Q: What does PET-OMAD-S (machine-learned potential) give for IrGaAl4 in I41/amd?
A: The shear modulus (Hill average) is 45.10 GPa, the Young's modulus (Hill average) is 116.2 GPa, the elastic constant C11 is 130.5 GPa, the elastic constant C12 is 69.05 GPa, the elastic constant C13 is 70.08 GPa and the elastic constant C33 is 146.0 GPa.

Q: What does PET-OMat-S (machine-learned potential) give for CrIr5RhPd in P4/mmm?
A: The energy of mixing from CrRh6Pd and CrIr6Pd in the P4/mmm structure is 11.62 meV/atom.

Measurements on ErV2Ga4 (I4/mmm) find a volume of 16.22 Å³/atom (diffraction).
Task: estimate the r²SCAN result for ErV2Ga4 in I4/mmm.
Answer: volume 15.9 Å³/atom

Q: What does BEEF-vdW give for LaNi4In6 (001) in I-42m (14.2 Å film)?
A: The work function is 4.43 eV.

Task: estimate the r²SCAN result for ordered LaP0.25Sb0.75 in Cmmm.
Answer: volume 33.4 Å³/atom

Task: estimate the PET-OMAD-S (machine-learned potential) result for Mg5Ta4 in I4/mmm.
Answer: shear modulus (Hill average) 39.26 GPa, Young's modulus (Hill average) 99.52 GPa, elastic constant C11 90.45 GPa, elastic constant C12 55.58 GPa, elastic constant C13 60.22 GPa and elastic constant C33 115.0 GPa

Task: estimate the mBEEF result for a sheet of HgTeCl in P-1 (1 layer).
Answer: electron effective mass 0.33 m_e

Q: What does r²SCAN give for a neutral Bi vacancy in NaFe2BiO6 in R3 (40-atom cell, from the pure elements)?
A: The formation energy is 5.11 eV.

Task: estimate the HSE result for the (110) surface of ScRhCoIn in F-43m (4.4 Å film).
Answer: work function 3.85 eV

Task: estimate the LDA result for a thin (010)-oriented layer of CrRh2 (about 14 Å thick ({10-10} on the underlying hexagonal axes)).
Answer: density of states within about 0.2 eV of the Fermi level 1.338 states/eV per atom

Task: estimate the HSE result for a tungsten substitutional on magnesium (W(Mg)) (3-fold site) in Mg3BN3 (magnesium boron nitride) in P63/mmc (1 in 24) (remark: doubtful: it includes the strain energy of another functional's geometry).
Answer: substitution energy 4.92 eV

Q: What does r²SCAN give for the (110) surface of Ti5Ni3 in P4/mmm (8.4 Å film)?
A: The density of states within about 0.2 eV of the Fermi level is 1.003 states/eV per atom.